According to r2SCAN meta-GGA, tetragonal Ga4SnGeS2 (I-4, No. 82) has an E_form of -0.31 eV/atom. At the r2SCAN+rVV10 level, monoclinic Gd4IrTe3 (P21/m, No. 11) shows an E_form of -1.42 eV/atom. At the optB86b-vdW level, rhombohedral InSi4S (R-3m, No. 166) shows a calculated density of 3.20 g/cm^3 and an energy above the convex hull of competing phases of 20 meV/atom. According to HSE06 hybrid DFT, monoclinic K2BeSiS4 (C2, No. 5) has a calculated energy gap of 4.29 eV. At the r2SCAN meta-GGA level, CrB-type HfAl shows a DOS(EF) of 0.507 per eV per atom. At the the study of a defect in DD-RSH-CAM (with r2SCAN+rVV10's lattice and size correction) level, the hydrogen interstitial (H_i) in monoclinic AsSe2 (C2, No. 5) shows an EC − ED (DD-RSH-CAM) of 0.81 eV, an EA − E_VBM of the defect (DD-RSH-CAM) of 1.06 eV, a depth of the deepest CTL from the closest band edge (DD-RSH-CAM functional) of 0.81 eV and a ΔE_form(H_i, q = +1, EF = E_VBM) from DD-RSH-CAM with a H2(g) reservoir of 0.47 eV. At the r2SCAN meta-GGA level, LaIr2Si2 (I4/mmm) shows a shear modulus G of 108 GPa and an elastic modulus of 264 GPa. According to r2SCAN meta-GGA, the cubic ScNi2Al(221) surface (Fm-3m, No. 225) (ISPIN = 1) has a workfunction of 3.60 eV. According to r2SCAN meta-GGA, monoclinic Zr3Al2Si (C2/c, No. 15) has a calculated density of 5.12 g/cm^3, an energy above the convex hull of competing phases of 42 meV/atom, an atomisation energy per atom of 5.50 eV/atom and a DOS(EF) of 0.52 per eV per atom. At the r2SCAN+D4 level, Sb2Te3 (P-3c1) shows a calculated density of 6.03 g/cm^3 and an energy above the convex hull of competing phases of 12 meV/atom. Experimentally, Sb2Te3 (trigonal, R-3m) has a density of 6.47 g/cm³. According to r2SCAN+U, cubic Ni31FeO32 (Pm-3m, No. 221) has a highest magnetic moment on any atom of 3.43 μB, a magnetic polarization J of 0.04 T and an energy gain of the FM state over the most stable alternative spin configuration of -107.4 meV per magnetic atom. According to r2SCAN+rVV10, YZr2O5Cl (P21/c) has a K0 of 87 GPa. At the r2SCAN meta-GGA level, orthorhombic ZrNiSi (Pnma, No. 62) shows a shear modulus G of 108 GPa and an elastic modulus of 267 GPa. At the r2SCAN meta-GGA level, tetragonal Hf3Os2Hg2 (I4/mmm, No. 139) shows a calculated density of 16.43 g/cm^3, an energy above the convex hull of competing phases of 56 meV/atom, an atomisation energy per atom of 5.60 eV/atom and a DOS(EF) of 0.50 per eV per atom. At the RPBE level, the monoclinic Na4Pd2Pt2InGa(001) surface (P2/m, No. 10) shows a RPBE E_ads(CO2, molecular) of -1.00 eV. According to r2SCAN+U, NiTe2O5 (C2/c) has a calculated direct band gap of 3.43 eV and a calculated SOC-corrected band gap of 3.28 eV. According to r2SCAN meta-GGA, hexagonal KScZr2O2N2 (P63mc, No. 186) has a magnetic moment per atom of 0.00 Bohr magnetons per atom. According to r2SCAN+U, monoclinic Ba7CaCu4Ir4O24 (P2, No. 3) has a highest magnetic moment on any atom of 1.10 μB, a magnetic polarization J of 0.00 T and an energy gain of the FM state over the most stable alternative spin configuration of -25 meV per magnetic atom. At the r2SCAN meta-GGA level, orthorhombic FeNi2Te (Cmcm, No. 63) shows a shear modulus G of 24 GPa and an elastic modulus of 65 GPa. At the r2SCAN meta-GGA level, LaAl2 (P6/mmm) shows a calculated density of 4.15 g/cm^3, an energy above the convex hull of competing phases of 27 meV/atom, an atomisation energy per atom of 4.22 eV/atom and a DOS(EF) of 0.52 per eV per atom. Measurements on LaAl2 (Fd-3m) find a density of 4.74 g/cm³ (X-ray density). At the HSE06 hybrid DFT level, monoclinic double perovskite Sr2YNbO6 shows a calculated energy gap of 4.89 eV. In the lab, it shows a band gap of 3.9 eV (powder, diffuse reflectance). According to r2SCAN, at 300 K with vibrations, tetragonal LuPaO4 (I41/amd, No. 141) has a r2SCAN volume at room temperature including vibrational effects of 12.69 A^3/atom. At the r2SCAN meta-GGA level, tetragonal Ge2Ru3O10 (P-421m, No. 113) shows an E_form of -1.44 eV/atom. At the r2SCAN meta-GGA level, orthorhombic YZrRh2 (Amm2, No. 38) shows a mean atomic volume of 19.2 A^3/atom. At the r2SCAN meta-GGA level, the β-SiB3(110) surface shows a surface energy γ of 2.04 J m-2. At the r2SCAN+rVV10 level, MgZnHfO4 (P4122) shows an E_form of -2.95 eV/atom. At the r2SCAN meta-GGA level, the trigonal SrLaCuZnSi2(0001) surface (P3m1, No. 156) shows a surface energy γ of 1.07 J m-2. At the r2SCAN meta-GGA level, hexagonal Ba3Pt2ZrO9 (P63/mmc, No. 194) shows a magnetic moment per atom of 0.00 Bohr magnetons per atom. At the r2SCAN meta-GGA level, ScGaO3 (P63cm) shows a magnetic moment per atom of 0.00 Bohr magnetons per atom. At the HSE06 hybrid DFT level, triclinic KTlAl2As4S10 (P1, No. 1) shows a calculated SOC-corrected band gap of 2.55 eV. According to r2SCAN meta-GGA, the hydrogen interstitial (H_i) in cubic Sc6V26C27 (Pm-3m, No. 221) has an interstitial hydrogen binding energy of 1.37 eV, a volume change on inserting one H atom of -0.9 Å^3 and a change in total magnetic moment of the cell on adding one H atom of -0.01 μB. At the HSE06+D3 level, orthorhombic BaAgCuTe2 (Pnma, No. 62) shows a magnetic moment per atom of 0.00 Bohr magnetons per atom.